Calculated properties

HSE06 run on HfSi₃C₄ [P4̄m2, tetragonal] finished: theoretical minimum direct band gap = 1.752 eV
r2SCAN run on HgCaO₂ [P6₃/mmc, hexagonal] finished: enthalpy of formation = -1.92 eV/atom
WC run on ScZrSi2P2 [P4mm] finished: electronic density of states near the Fermi level (within about 0.2 eV) = 0.484 states/eV per atom
r2SCAN run on SnInZn₆ [P6̄m2, hexagonal] finished: volume per atom = 17.7 Å³/atom
PBEsol run on Sn₂ZnCdO₆ [R3, rhombohedral] finished: me* = 0.18 m_0
HSEsol run on hexagonal perovskite Ta₄Ba₅O₁₅, biaxial ε∥ = +2%, (0001) plane finished: theoretical minimum direct band gap = 4.335 eV
r2SCAN run on GaAl₂Zr [I4/mmm, tetragonal] finished: Debye temperature (elastic) = 520.5 K
r2SCAN run on CdAl2O4 [P-42m] (remark: doubtful) finished: direction-averaged hole mass mh (harmonic mean) = 4.495 m_0
PET-OMat-S (machine-learned potential) run on RuK₂ClBr₅ [I4mm, tetragonal] finished: volume per atom = 31.6 Å³/atom
r2SCAN run on Ga2SeTe2 [Imm2] finished: theoretical energy gap = 1.51 eV; vs experiment: Ga2SeTe2 (defect zincblende, vacancies without long-range order, F-43m): band gap = 1.27 eV (optical transmission and reflectance)
r2SCAN run on SnInNaF₆ [P312, trigonal], +1% equibiaxial strain in (0001), other strain components zero finished: energy relative to the unstrained structure = 0.763 meV atom⁻¹, average in-plane normal stress (+ tensile, − compressive) = 0.673 GPa
MACE-MPA-0+D3(BJ) (machine-learned potential) run on BiYO₂S [P3m1, trigonal] finished: minimum optical phonon frequency ω_min at the Γ point (imaginary modes negative) = 93.93 1/cm
TM run on InAlMgS₄ [P222, orthorhombic] finished: direction-averaged hole mass mh (harmonic mean) = 1.275 m_0, formation energy referenced to the P4̄2m phases of MgIn₂S₄ and MgAl₂S₄ = -4.852 meV atom⁻¹
PBEsol run on Lu₂Cu₂STe₃ [C2, monoclinic] finished: electronic density of states near the Fermi level (within about 0.2 eV) = 0.043 states/eV per atom
PBEsol run on NiRu₂ [P3̄m1, trigonal], biaxial ε∥ = +0.8%, (0001) plane finished: electronic density of states near the Fermi level (within about 0.2 eV) = 1.405 states/eV per atom, average electron speed at the Fermi level = 3.607 10⁵ m/s, Drude plasma energy ħω_p averaged over directions = 7.342 eV, basal-plane Drude plasma energy ħω_p = 7.950 eV, Drude plasma energy ħω_p along the c axis = 5.942 eV, ρ × λ (directional average) = 4.380 10⁻¹⁶ Ω m²
PBEsol run on InLuKCsCl₆ [R3, rhombohedral] finished: static k value = 11.3